Computed values

r²SCAN predicts that In₄Ir₄Ba₃ (space group I-42m, tetragonal) has a lattice constant a of 8.290 Å and a lattice constant c of 8.290 Å.
r²SCAN predicts that C substituting for N (next to 5 Sc and 1 Ti) in Sc3TiN4 (space group Cmmm) (1 in 16) has a lattice constant a of 6.279 Å, a lattice constant b of 8.845 Å, a lattice constant c of 3.131 Å, a mean distance from the doped site to its 6 nearest neighbours of 2.213 Å and a change in volume per atom of 0.742 %.
r²SCAN predicts that Ti8RuIr15Al8 (space group I-4m2) has a lattice constant a of 8.260 Å and a lattice constant c of 13.33 Å.
r²SCAN predicts that AgAuMg₂ (space group P4/mmm, tetragonal) has a lattice constant a of 4.626 Å and a lattice constant c of 3.308 Å.
r²SCAN gives the Au_Co defect in CoRu₃Sc₂ (space group R-3m, rhombohedral) (site fraction 1/4) a lattice constant a of 5.130 Å, a lattice constant c of 12.54 Å, a mean distance from the doped site to its 6 nearest neighbours of 2.651 Å and a change in volume per atom of 2.120 %.
Measurements on Sr (Im-3m) find a = 4.85 Å (γ, bcc, high-temperature phase, stable above 813 K) and a density of 2.52 g/cm³ (γ, bcc, high-temperature phase, actual measurement temperature unclear). r²SCAN predicts that Sr (space group Im-3m) has a lattice constant a of 4.812 Å, a density of 2.612 g/cm³, a mean distance to the nearest neighbour of 4.167 Å and a shortest distance between two atoms of 4.167 Å.
r²SCAN gives LiCd2AlSe4 (space group I-4) a lattice constant a of 5.892 Å and a lattice constant c of 11.84 Å.
r²SCAN predicts that Ga₅InP₆ (space group P2, monoclinic) has a lattice constant a of 5.524 Å, a lattice constant b of 5.527 Å and a lattice constant c of 8.731 Å.
r²SCAN gives Li substituting for Zn (site 4 of 5) in CdZn5Te6 (space group Cm) (10% Li) a lattice constant a of 22.71 Å, a lattice constant b of 4.327 Å, a lattice constant c of 7.235 Å, a mean distance from the doped site to its 4 nearest neighbours of 2.673 Å and a change in volume per atom of -0.142 %.
GGA-PBEsol predicts that K substituting for Th in Mg2Th (space group Fd-3m) (1 in 8) has a lattice constant a of 8.528 Å, a mean distance from the doped site to its 16 nearest neighbours of 3.636 Å and a change in volume per atom of 2.415 %.
As measured, BeNaSb (P63/mmc) has a = 4.144, c = 9.32 Å (Ni2In type, X-ray diffraction). r²SCAN predicts that BeNaSb (space group P6₃/mmc, hexagonal) has a lattice constant a of 4.160 Å and a lattice constant c of 9.269 Å.
HSE gives the Re_Ga defect in digallium pentatelluride (Ga₂Te₅) (space group I4/m, tetragonal) (site fraction 1/8) a lattice constant a of 8.119 Å, a lattice constant c of 6.956 Å, a mean distance from the doped site to its 4 nearest neighbours of 2.576 Å and a change in volume per atom of 0.427 %.
r²SCAN predicts that the S_Se defect in Pd₄LaSe₂ (space group P4₂/mnm, tetragonal) (site fraction 1/8) has a lattice constant a of 7.814 Å, a lattice constant c of 4.160 Å, a mean distance from the doped site to its 6 nearest neighbours of 2.563 Å and a change in volume per atom of -0.812 %.
r²SCAN predicts that Al₅Cu₂Ag₂Ni (space group Cm, monoclinic) has a lattice constant a of 12.40 Å, a lattice constant b of 4.123 Å, a lattice constant c of 7.046 Å, a density of 5.970 g/cm³, a mean distance to the nearest neighbour of 2.487 Å and a β of the conventional cell of 124.0 °.
r²SCAN predicts that LiO (space group P42/mnm) has a lattice constant a of 4.728 Å and a lattice constant c of 3.437 Å.
r²SCAN gives Ni₃La₂P₄ (space group P-4m2, tetragonal) a lattice constant a of 4.032 Å and a lattice constant c of 9.227 Å.
GGA-PBEsol gives the Ca_Ta defect in magnesium tantalate (MgTa₂O₆) (space group P4₂/mnm, tetragonal) (site fraction 1/8) a lattice constant a of 4.767 Å, a lattice constant c of 9.327 Å, a mean distance from the doped site to its 6 nearest neighbours of 2.246 Å and a change in volume per atom of 3.244 %.
r2SCAN+rVV10 predicts that Sn₂MnO₂Cl₂ (space group C2/m, monoclinic) (remark: not the ground state) has a lattice constant a of 12.05 Å, a lattice constant b of 3.579 Å, a lattice constant c of 7.889 Å, a density of 4.698 g/cm³, a mean distance to the nearest neighbour of 2.250 Å and a β of the conventional cell of 124.8 °.
When IrF3 (R-3c) is measured, a = 4.94, c = 13.819 Å (VF3 type). r²SCAN predicts that iridium trifluoride (IrF₃) (space group R-3c, rhombohedral) has a lattice constant a of 4.941 Å, a lattice constant c of 13.72 Å, a density of 8.558 g/cm³, a mean distance to the nearest neighbour of 2.012 Å and a shortest distance between two atoms of 2.012 Å.
r²SCAN gives Ga substituting for Zn in RuRhZnSn (space group F-43m) (1 in 8) a lattice constant a of 6.198 Å, a mean distance from the doped site to its 8 nearest neighbours of 2.653 Å and a change in volume per atom of 0.112 %.
Measurements on Zr5Te4 (I4/m) find a = 10.766, c = 3.842 Å (293 K, diffraction). r²SCAN gives Zr₅Te₄ (space group I4/m, tetragonal) a lattice constant a of 10.86 Å, a lattice constant c of 3.881 Å, a density of 7.012 g/cm³, a mean distance to the nearest neighbour of 2.953 Å and a mean distance from Te to its 6 nearest neighbours of 2.968 Å.
r2SCAN+rVV10 gives a vanadium dopant on a Nb site in niobium oxytriiodide (NbOI₃) (space group C2, monoclinic) (site fraction 1/6) a lattice constant a of 14.55 Å, a lattice constant b of 3.918 Å, a lattice constant c of 12.55 Å, a mean distance from the doped site to its 2 nearest neighbours of 1.886 Å and a change in volume per atom of -1.239 %.
GGA-PBEsol predicts that Ru2FeAl (space group R-3m) has a lattice constant a of 4.172 Å and a lattice constant c of 10.22 Å.
GGA-PBEsol gives the Fe_Ru defect in Ru₂YbGe₂ (space group I4/mmm, tetragonal) (site fraction 1/10) a lattice constant a of 4.140 Å, a lattice constant c of 10.03 Å, a mean distance from the doped site to its 4 nearest neighbours of 2.387 Å and a change in volume per atom of -1.004 %.
Experimentally, CuAl2 (I4/mcm) has a = 6.066, c = 4.874 Å (θ (tetragonal)). r²SCAN gives θ-CuAl₂ a lattice constant a of 6.013 Å and a lattice constant c of 4.777 Å.
In experiments on Ni (Fm-3m), a = 3.52 Å (fcc, 298 K). GGA-PBEsol predicts that Ni (space group Fm-3m) has a lattice constant a of 3.462 Å.
r²SCAN gives In2GaAl4P7 (space group Imm2) a lattice constant a of 3.950 Å, a lattice constant b of 27.67 Å and a lattice constant c of 5.600 Å.
HSE gives Cd substituting for Hg in HgP2 (space group Pna21) (6.25% Cd) a lattice constant a of 9.863 Å, a lattice constant b of 5.434 Å, a lattice constant c of 5.163 Å, a mean distance from the doped site to its 4 nearest neighbours of 2.583 Å and a change in volume per atom of 0.098 %.
When SnMnTl2Te4 (I-42m) is measured, a = 8.45 Å. HSE predicts that SnMnTl₂Te₄ (space group I-42m, tetragonal) (remark: not the ground state) has a lattice constant a of 8.642 Å, a lattice constant c of 7.160 Å, a density of 6.788 g/cm³, a mean distance to the nearest neighbour of 2.976 Å and a shortest distance between two atoms of 2.768 Å.
r2SCAN+D3(BJ) gives Bi2S2Te (space group R3m) a lattice constant a of 4.133 Å and a lattice constant c of 29.16 Å.
In the lab, SrP (P-62m) shows a = 8.04, c = 6.031 Å (diffraction). r²SCAN gives SrP (space group P-62m) a lattice constant a of 8.077 Å and a lattice constant c of 6.052 Å.
r2SCAN+D3(BJ) gives the Sb_Te defect (site 4 of 4) in ordered Hf₀.₂₅Zr₀.₇₅SeTe (space group Cm, monoclinic) (doped with 6.25% antimony) a lattice constant a of 26.98 Å, a lattice constant b of 3.869 Å, a lattice constant c of 6.687 Å, a mean distance from the doped site to its 3 nearest neighbours of 2.887 Å and a change in volume per atom of -0.471 %.